Simulation summary

crystal	symmetry	theory	result	experiment
Au2Pd8Se	Imm2, no. 44	r2SCAN meta-GGA	states at the Fermi level 0.46 per eV per atom	-
Au5Mg2Rh	Pbam, no. 55	r2SCAN meta-GGA	permittivity at 633 nm (ε1) -7.8; permittivity at 633 nm (ε2) 23	-
BaIn6Mg6	Immm, no. 71	r2SCAN meta-GGA	states at the Fermi level per eV per atom of its element (Ba 5d) 0.41; states at the Fermi level per eV per atom of its element (In 5s) 0.090; states at the Fermi level per eV per atom of its element (In 5p) 0.38	-
HfInSc2	P2_1/m, no. 11	r2SCAN meta-GGA	energy of formation -0.27 eV/atom	-
Ag5Al6Ga	C2/m, no. 12	r2SCAN meta-GGA	field gradient Vzz (Ga) -8.13 ×10²¹ V/m²; field gradient's asymmetry (Ga) 0.06; quadrupole coupling size (Ga) 33.6 MHz; highest NQR line (Ga) 16.8 MHz	-
ScNbFeRu	P4mm	r2SCAN meta-GGA	bulk modulus 162 GPa	-
melilite-type Ba2MnO7Si2	-	r2SCAN+U	mean electron mass 0.51 m_e	-
Rb3Sc(AsO4)2	P-3m1	r2SCAN+SOC	valence spin splitting 0.00 meV; valence spin splitting coefficient α 0.00 eV Å; conduction spin splitting 0.00 meV; conduction spin splitting coefficient α 0.00 eV Å	-
Nb2SnC MAX phase	P63/mmc	r2SCAN meta-GGA	shear modulus 83.5 GPa; Young's modulus 215 GPa; Poisson ratio 0.29; density 8.26 g/cm³; hydrostatic bulk modulus 170 GPa; universal anisotropy index 0.24	Young's modulus = 216 GPa, density = 8.4 g/cm³, bulk modulus = 180 GPa (211 MAX phase, hexagonal, powder, 300 K, high-pressure synchrotron XRD in DAC)
Ta3Nb6Mo	P21/m	r2SCAN meta-GGA	mean Bader basin volume (Ta) 18.8 Å³; mean Bader basin volume (Nb) 17.0 Å³; mean Bader basin volume (Mo) 19.1 Å³	-
InMgSc	P6_3/mmc, no. 194	r2SCAN meta-GGA	bulk modulus 62 GPa	-
LaS3Tb	Pnma, no. 62	r2SCAN meta-GGA	electron density of states mass 0.46 m_e; effective density of conduction states at 300 K 7.9e+18 per cm³; distance to the next conduction band 0.48 eV; hole mass 1.0 m_e; hole density of states mass 2.3 m_e; effective density of valence states at 300 K 8.9e+19 per cm³	-